According to r2SCAN meta-GGA, Nb<sub>2</sub>S<sub>5</sub> (space group No. 10) (remark: doubtful: it includes the strain energy of another functional's geometry) has an energy relative to the C2/m structure of 52.05 meV/atom.
According to HSE06@PBE, Sb2O3 (space group Fd-3m) has a calculated band gap of 4.05 eV. When it is measured, the optical gap is 4.0 eV (roughly, for indirect transitions, at an unstated temperature, by optical measurements).
At the PBEsol+U level, BaMnO<sub>3</sub> (space group No. 186) (ε<sub>biax</sub> = +1.5% in the (0001) plane) shows a magnetic moment of 0.60 μB per atom.
According to mBJ, K3FeF6 (space group Fm-3m) has a magnetic moment of 0.50 μB per atom.